First-principles data

1. monoclinic tin niobium oxide SnNb2O6 (C2/c): HSE calculated least direct gap 2.77 eV, calculated band gap with spin-orbit coupling 2.65 eV, density 5.69 g/cm³, energy above competing phases -7 meV/atom [experiment: band gap = 2.4 eV]
2. Sc2OsIr (Fm-3m): GGA-PBEsol shear modulus 86 GPa, Young's modulus 224 GPa
3. monoclinic scandium zirconium germanide Sc2Zr3Ge4 (P21/c): GGA-PBEsol energy of formation -0.91 eV per atom
4. Pt3B2 (R-3c): r²SCAN bulk modulus 256 GPa